In the lab, unstrained NiFe (P4/mmm) shows a volume of 11.49 Å³/atom (diffraction). Calculations on L10 NiFe (-0.75% biaxial strain in the (001) plane) with EAM (force field) yield a cell volume per atom of 11 Å3/atom.
Calculations on Mg3SnSe2Te2 (Pmmm) with DFT-r2SCAN (remark: doubtful) yield a density of states within about 0.2 eV of the Fermi energy of 0.038 states/eV per atom.
Calculations on Ti3MoSi4 (Pmmm) (-2.25% biaxial strain in the (010) plane, other dimensions held) with PET-OMat-S (machine-learned potential) (remark: without LO-TO splitting) yield a highest phonon wavenumber at q = 0 (without LO–TO splitting) of 446 1/cm.
Calculations on copper antimony diselenide (Pmn21) with PBE+D3(BJ) yield a cell volume per atom of 21 Å3/atom.
Calculations on TiMo3N4 (P-6m2) (+1.5% biaxial strain in the (0001) plane, other dimensions held) with DFT-PBE yield a computed bandgap energy of 0.0 eV.
With PBEsol0, we obtain for cubic perovskite yttrium orthoaluminate a computed minimum direct band gap of 5.711 eV.
With DFT-PBE, we obtain for Heusler TiRu2Al (Fm-3m) an enthalpy of formation of -0.7 eV/atom.
Calculations on Cs2NaCoF6 (Fm-3m) (-1.5% uniaxial strain along [111]) with DFT-HSE06 yield a magnetization M of 0.4 μB/atom.
With PBE+D3(BJ), we obtain for Ga2TeSe (R3m) (at 8 GPa) an a of 3.773 Å, a c lattice constant of 22.57 Å, a density of 6.195 g/cm3, a mean nearest-neighbour (NN) spacing of 2.439 Å, a shortest Te–neighbor distance in the first coordination shell of 2.566 Å and a maximum first-shell Te–neighbour separation r_max of 2.566 Å.
Experiment gives InAs (F-43m) a shear modulus of 28 GPa and a Young's modulus of 74 GPa. With DFT-PBE, we obtain for wurtzite indium arsenide (remark: doubtful) a Hill-averaged shear modulus GH of 23.71 GPa, a Young's modulus (Voigt–Reuss–Hill average) of 61.15 GPa, an elastic stiffness coefficient c11 of 82.48 GPa, an elastic stiffness coefficient c12 of 36.64 GPa, an elastic stiffness coefficient c13 of 25.13 GPa and an elastic stiffness coefficient c33 of 97.42 GPa.
With PBE+D3(BJ), we obtain for ReWS2Se2 (P-6m2) a density of 8.781 g/cm3, a mean nearest-neighbour (NN) spacing of 2.460 Å, an a of 3.260 Å, a c lattice constant of 12.17 Å and an average distance from the Re site to its 6 nearest neighbors of 2.390 Å.
Calculations on WMoS4 (P-6m2) (-1.5% biaxial strain in the (0001) plane) with PBE+D3(BJ) yield a conduction-band effective mass of 0.50 m_e.
With DFT (LDA), we obtain for ScInGa2O6 (P-3m1) (+1.5% shear strain between [0001] and [1-100]) a computed bandgap energy of 1.8 eV.
Calculations on AuGa3 (Fm-3m) with DFT-r2SCAN yield a density of states within about 0.2 eV of the Fermi energy of 0.329 states/eV per atom and an average Fermi velocity of 11.46 10⁵ m/s.
Calculations on 312 MAX phase Ti3C2Ge (+1.6% biaxial strain in the (0001) plane) with PET-OMAD-S (machine-learned potential) yield a cell volume per atom of 12 Å3/atom.
With DFT-PBE, we obtain for an isolated sheet of BiSbSeTe2 a computed minimum direct band gap of 1.066 eV.
With DFT-PBE, we obtain for C2Si3 (Imm2) a cell volume per atom of 12 Å3/atom.
Calculations on Ru2Cl3Br3 (Amm2) with BLYP yield a density of states within about 0.2 eV of the Fermi energy of 0.750 states/eV per atom.
With DFT-PBE, we obtain for Ga3AlP4 (R3m) (+1.2% biaxial strain in the (0001) plane) a conduction-band effective mass of 0.20 m_e.
As measured, ZrSi (Pnma) has a formation enthalpy of -37 kcal/mol (FeB type, 298 K). With DFT-r2SCAN, we obtain for α-ZrSi (Pnma) (remark: doubtful: it includes the strain energy of another functional's geometry) an enthalpy of formation of -1.0 eV/atom.
Calculations on Fe3Co2Pt (P-3m1) (+1.12% shear strain between [11-20] and [0001]) with DFT-PBEsol yield a mean nearest-neighbour (NN) spacing of 2.431 Å, a shortest Co–neighbor distance in the first coordination shell of 2.394 Å and a maximum first-shell Co–neighbour separation r_max of 3.005 Å.
With RPBE, we obtain for Nb3Fe3Ga2C2 (P-4m2) a magnetization M of 0.6 μB/atom.
Calculations on SrPbSn2O6 (P4/mmm) with optB88-vdW yield a conduction-band effective mass of 0.21 m_e.
In the lab, Ni (Fm-3m) shows a density of 8.9 g/cm³ (fibre). In the lab, Ni (bcc, Im-3m) shows a = 2.82 Å (film, for GaAs(001), epitaxial on GaAs(001), grown at 170 K). Calculations on Ni (Im-3m) with DFT (LDA) yield an a of 2.718 Å, a density of 9.710 g/cm3, a mean nearest-neighbour (NN) spacing of 2.354 Å, a shortest Ni–neighbor distance in the first coordination shell of 2.354 Å and a maximum first-shell Ni–neighbour separation r_max of 2.354 Å.
With PET-OMAD-S (machine-learned potential), we obtain for Ge2STe (Cm) a cell volume per atom of 23 Å3/atom.
Calculations on 2H-tin disulfide (P-3m1) (at 3 GPa) with PBE+D3(BJ) yield a ΔV/V of -7.344 %.
In the lab, In0.5Al0.5P (zincblende random alloy, F-43m) shows a smallest direct gap of 2.6 eV (film, low-temperature optical absorption). With GW (G₀W₀@PBE), we obtain for InAlP2 (P3m1) (+2% biaxial strain in the (11-20) plane) a computed minimum direct band gap of 1.979 eV.
Calculations on Ta2WCo9 (R3m) with DFT-PBEsol yield an enthalpy of formation of -0.2 eV/atom.
With DFT-PBEsol, we obtain for K3CuCr2O8 (P-3m1) a computed bandgap energy of 1.2 eV.
Calculations on In2PAs (P-4m2) (+3% uniaxial strain along [100]) with DFT-HSE06 yield a computed minimum direct band gap of 0.317 eV.
Calculations on an isolated sheet of Sc2SeTe2 with PET-OMAD-S (machine-learned potential) yield an in-plane ⟨Y2D⟩ of 69.54 N/m.
Calculations on an isolated sheet of ZrSSe with DFT-HSE06 yield a computed bandgap energy of 1.4 eV.